Simulation summary

Crystal & Symmetry & System & Functional & Result & experimental value \\
\hline
Ag3In & I4/mmm & - & r2SCAN & unit cell dimension a 4.211 Å; unit cell dimension c 8.290 Å; density ρ 9.906 g/cm³; average nearest-neighbor distance ⟨dNN⟩ 2.954 Å; shortest bond length from In to its first coordination sphere 2.954 Å; longest In–neighbour distance in the first coordination sphere 2.977 Å & - \\
Y2V2O7 & Fd-3m, #227 & +1.5% biaxial strain in the (111) plane & r2SCAN & unit cell dimension a 10.07 Å; density ρ 5.103 g/cm³; average nearest-neighbor distance ⟨dNN⟩ 2.004 Å; shortest bond length from Y to its first coordination sphere 2.179 Å; longest Y–neighbour distance in the first coordination sphere 2.181 Å; perpendicular strain ε⊥ along the (111) normal -1.072 % & unstrained Y2V2O7 (Fd-3m): a = 10.014 Å (X-ray diffraction) \\
TaNb3S8 & Imm2 & at 3 GPa & r2SCAN+D3(BJ) & unit cell dimension a 3.296 Å; b-axis lattice constant 23.00 Å; unit cell dimension c 5.720 Å; density ρ 5.485 g/cm³; average nearest-neighbor distance ⟨dNN⟩ 2.451 Å; shortest bond length from S to its first coordination sphere 2.435 Å & - \\
Ga4N3P & R3m & - & r2SCAN & unit cell dimension a 3.339 Å; unit cell dimension c 33.27 Å; density ρ 5.457 g/cm³; average nearest-neighbor distance ⟨dNN⟩ 1.994 Å; shortest bond length from N to its first coordination sphere 1.946 Å; longest N–neighbour distance in the first coordination sphere 2.019 Å & - \\
TiSTe & P3m1, #156 & +3.6% biaxial strain in the (0001) plane & r2SCAN+D3(BJ) & unit cell dimension a 3.711 Å; unit cell dimension c 18.50 Å; density ρ 4.686 g/cm³; average nearest-neighbor distance ⟨dNN⟩ 2.557 Å; shortest bond length from Te to its first coordination sphere 2.812 Å; longest Te–neighbour distance in the first coordination sphere 2.813 Å & - \\
Pt3TiTeSe7 & Cm & - & r2SCAN+D3(BJ) & unit cell dimension a 11.62 Å; b-axis lattice constant 7.389 Å; unit cell dimension c 8.437 Å; density ρ 8.046 g/cm³; average nearest-neighbor distance ⟨dNN⟩ 2.496 Å; β angle of the conventional unit cell 131.5 degrees & - \\
C2H6N10O2 & P-1, #2 & at 2 GPa & r2SCAN+D3(BJ) & unit cell dimension a 4.707 Å; b-axis lattice constant 5.674 Å; unit cell dimension c 6.512 Å; density ρ 2.088 g/cm³; average nearest-neighbor distance ⟨dNN⟩ 1.208 Å; shortest bond length from H to its first coordination sphere 1.045 Å & C2H6N10O2 (P-1): a = 4.75, b = 5.893, c = 6.704 Å (single crystal, 153.15 K, single-crystal X-ray diffraction, on the paper's own axes) \\
Sr5LaN4 & C2/m & +0.5% biaxial strain in the (100) plane & r2SCAN & unit cell dimension a 16.59 Å; b-axis lattice constant 3.816 Å; unit cell dimension c 7.805 Å; density ρ 4.332 g/cm³; average nearest-neighbor distance ⟨dNN⟩ 2.566 Å; shortest bond length from Sr to its first coordination sphere 2.519 Å & - \\
β-tungsten monoboride & - & +0.8% uniaxial strain along [010] & r2SCAN & unit cell dimension a 3.153 Å; b-axis lattice constant 8.517 Å; unit cell dimension c 3.090 Å; density ρ 15.58 g/cm³; average nearest-neighbor distance ⟨dNN⟩ 2.091 Å; shortest bond length from W to its first coordination sphere 2.319 Å & WB (oC8, Cmcm): a = 3.19 Å (on the paper's own axes); unstrained WB (β, Cmcm): density 16 g/cm³ \\
LiSc2BiO6 & R3, #146 & R3 order with 100% unlike pairs & HSE06 & unit cell dimension a 5.360 Å; unit cell dimension c 14.56 Å; density ρ 5.523 g/cm³; average nearest-neighbor distance ⟨dNN⟩ 2.058 Å & - \\
NbWCo10 & P312, #149 & - & r2SCAN & unit cell dimension a 4.401 Å; unit cell dimension c 8.288 Å; density ρ 10.34 g/cm³; average nearest-neighbor distance ⟨dNN⟩ 2.497 Å; shortest bond length from Co to its first coordination sphere 2.464 Å; longest Co–neighbour distance in the first coordination sphere 2.609 Å & - \\
HfW4Si3C8 & P3m1, #156 & +3% biaxial strain in the (0001) plane & r2SCAN & unit cell dimension a 3.260 Å; unit cell dimension c 22.15 Å; density ρ 8.916 g/cm³; average nearest-neighbor distance ⟨dNN⟩ 1.978 Å; shortest bond length from C to its first coordination sphere 1.921 Å; longest C–neighbour distance in the first coordination sphere 2.204 Å & - \\
V2Re7 & P-3m1, #164 & -2.4% biaxial strain in the (0001) plane & r2SCAN & unit cell dimension a 4.233 Å; unit cell dimension c 8.133 Å; density ρ 18.49 g/cm³; average nearest-neighbor distance ⟨dNN⟩ 2.580 Å; longest V–neighbour distance in the first coordination sphere 2.731 Å; perpendicular strain ε⊥ along the (0001) normal 2.184 % & - \\
In2Te & Cmcm, #63 & at 1 GPa & r2SCAN & unit cell dimension a 4.351 Å; b-axis lattice constant 13.04 Å; unit cell dimension c 6.307 Å; density ρ 6.630 g/cm³; average nearest-neighbor distance ⟨dNN⟩ 3.058 Å; shortest bond length from In to its first coordination sphere 3.048 Å & In2Te (phase not stated) at ambient pressure: density 6.47 g/cm³ \\
C6H9N3S2 & P21, #4 & -2.4% biaxial strain in the (001) plane & r2SCAN+D3(BJ) & unit cell dimension a 5.957 Å; b-axis lattice constant 7.276 Å; unit cell dimension c 10.21 Å; density ρ 1.406 g/cm³; average nearest-neighbor distance ⟨dNN⟩ 1.177 Å; shortest bond length from S to its first coordination sphere 1.671 Å & - \\
nickel diselenide & Pa-3, #205 & - & r2SCAN+rVV10 & unit cell dimension a 5.887 Å; density ρ 7.054 g/cm³; average nearest-neighbor distance ⟨dNN⟩ 2.446 Å; smallest separation between any nickel atom and another atom 2.446 Å & a = 5.96 Å (pyrite), density 6.792 g/cm³ (pyrite, powder, X-ray) \\
PbSn2S3 & P-3m1 & - & r2SCAN & unit cell dimension a 4.148 Å; unit cell dimension c 10.16 Å; density ρ 5.929 g/cm³; average nearest-neighbor distance ⟨dNN⟩ 2.921 Å; shortest bond length from S to its first coordination sphere 2.909 Å; longest S–neighbour distance in the first coordination sphere 2.978 Å & - \\
chlorine & Cmce, #64 & at 6 GPa & HSE06+D3 & unit cell dimension a 5.691 Å; b-axis lattice constant 3.842 Å; unit cell dimension c 7.771 Å; density ρ 2.772 g/cm³; average nearest-neighbor distance ⟨dNN⟩ 1.968 Å; shortest bond length from Cl to its first coordination sphere 1.968 Å & Cl (Cmce): a = 6.29, b = 4.5, c = 8.21 Å (diffraction, on the paper's own axes); Cl2 (solid, Cmce) at ambient pressure: density 2030 kg/m³ (solid at low temperature) \\
TaPd7 & Fm-3m, #225 & - & r2SCAN & unit cell dimension a 7.852 Å; density ρ 12.70 g/cm³; average nearest-neighbor distance ⟨dNN⟩ 2.776 Å & - \\
PbZnTe2 & R3m, #160 & +1% biaxial strain in the (0001) plane & HSE06+D3 & unit cell dimension a 4.393 Å; unit cell dimension c 25.49 Å; density ρ 6.170 g/cm³; average nearest-neighbor distance ⟨dNN⟩ 2.786 Å; shortest bond length from Zn to its first coordination sphere 2.587 Å; longest Zn–neighbour distance in the first coordination sphere 2.982 Å & - \\
NbVRu4Zn2 & P4/mmm, #123 & -0.5% uniaxial strain along [110] & r2SCAN & unit cell dimension a 3.067 Å; unit cell dimension c 11.87 Å; density ρ 10.10 g/cm³; average nearest-neighbor distance ⟨dNN⟩ 2.614 Å; shortest bond length from Nb to its first coordination sphere 2.658 Å; longest Nb–neighbour distance in the first coordination sphere 2.668 Å & - \\
Ga2Al4N3P3 & Cm & -2% biaxial strain in the (100) plane & HSE06 & unit cell dimension a 18.39 Å; b-axis lattice constant 3.417 Å; unit cell dimension c 5.581 Å; density ρ 3.621 g/cm³; average nearest-neighbor distance ⟨dNN⟩ 2.008 Å; shortest bond length from Al to its first coordination sphere 1.866 Å & - \\
Hf4CoNi3Ge4 & I-42m, #121 & -2% biaxial strain in the (001) plane & r2SCAN & unit cell dimension a 5.252 Å; unit cell dimension c 12.93 Å; density ρ 11.54 g/cm³; average nearest-neighbor distance ⟨dNN⟩ 2.505 Å; shortest bond length from Co to its first coordination sphere 2.415 Å; longest Co–neighbour distance in the first coordination sphere 2.825 Å & - \\
SrMg6Al2 & P4/mmm, #123 & -0.75% biaxial strain in the (001) plane & r2SCAN & unit cell dimension a 4.578 Å; unit cell dimension c 10.33 Å; density ρ 2.204 g/cm³; average nearest-neighbor distance ⟨dNN⟩ 2.929 Å; shortest bond length from Sr to its first coordination sphere 3.488 Å; longest Sr–neighbour distance in the first coordination sphere 3.748 Å & - \\
SrMgAg5 & I-4m2, #119 & +1% biaxial strain in the (001) plane & r2SCAN & unit cell dimension a 7.337 Å; unit cell dimension c 5.448 Å; density ρ 7.375 g/cm³; average nearest-neighbor distance ⟨dNN⟩ 2.855 Å; shortest bond length from Mg to its first coordination sphere 2.724 Å; longest Mg–neighbour distance in the first coordination sphere 2.988 Å & - \\
Mg2ZrTiNi4Bi4 & I-4, #82 & - & r2SCAN & unit cell dimension a 6.162 Å; unit cell dimension c 12.34 Å; density ρ 8.921 g/cm³; average nearest-neighbor distance ⟨dNN⟩ 2.627 Å & - \\
NiO & R-3m & -0.75% uniaxial strain along [1-100] & PBEsol & unit cell dimension a 2.908 Å; unit cell dimension c 7.111 Å; density ρ 7.109 g/cm³; average nearest-neighbor distance ⟨dNN⟩ 2.055 Å; shortest bond length from Ni to its first coordination sphere 2.055 Å; longest Ni–neighbour distance in the first coordination sphere 2.060 Å & unstrained NiO (NaCl type, rhombohedrally distorted, R-3m): a = 4.18 Å; unstrained NiO (trigonal, R-3m): density 6.79 g/cm³ (296 K, X-ray density) \\
In9SnBi2 & P4/mmm, #123 & - & PBEsol & unit cell dimension a 4.563 Å; unit cell dimension c 15.47 Å; density ρ 8.094 g/cm³; average nearest-neighbor distance ⟨dNN⟩ 3.226 Å & - \\
Sc11Fe3Ir & Fm-3m, #225 & - & PBE & unit cell dimension a 13.23 Å & - \\
AgPS & Pnma, #62 & at 1.5 GPa & HSE06 & unit cell dimension a 11.94 Å; b-axis lattice constant 3.497 Å; unit cell dimension c 5.869 Å; density ρ 4.634 g/cm³; average nearest-neighbor distance ⟨dNN⟩ 2.176 Å; shortest bond length from P to its first coordination sphere 2.053 Å & - \\
In3GaAs2Sb2 & Pmm2, #25 & -1.5% biaxial strain in the (001) plane & r2SCAN & unit cell dimension a 4.328 Å; b-axis lattice constant 4.349 Å; unit cell dimension c 12.67 Å; density ρ 5.626 g/cm³; average nearest-neighbor distance ⟨dNN⟩ 2.655 Å; shortest bond length from As to its first coordination sphere 2.538 Å & - \\
Ta3Ir2PdGaAlIn & Pm & -0.75% uniaxial strain along [001] & r2SCAN & unit cell dimension a 7.561 Å; b-axis lattice constant 2.933 Å; unit cell dimension c 7.529 Å; density ρ 14.23 g/cm³; average nearest-neighbor distance ⟨dNN⟩ 2.658 Å; shortest bond length from In to its first coordination sphere 2.702 Å & - \\